Computed values

GGA-PBEsol predicts that the W-Al compound WAl (Cmmm) (remark: without LO-TO splitting) has a top optical phonon of 360 cm-1.
PBE+D3 predicts that Br2 Cs1 I1 Pb1 (P4/mmm) (remark: without LO-TO splitting) has a top optical phonon of 83 cm-1.
SevenNet-l3i5 (machine-learned potential) predicts that CuAu-type copper indium selenide (remark: without LO-TO splitting) has a top optical phonon of 196 cm-1. Measurements on CuInSe2 (I-42d) find a highest zone-centre phonon of 212 cm⁻¹ (unpolarised far-infrared reflectivity).
LDA predicts that trigonal tellurium (-1% biaxial strain in the (10-10) plane) (remark: without LO-TO splitting) has a top optical phonon of 126 cm-1. Experiment gives unstrained Te (crystalline tellurium, P3121) a highest zone-centre phonon of 142 cm⁻¹ (Raman scattering).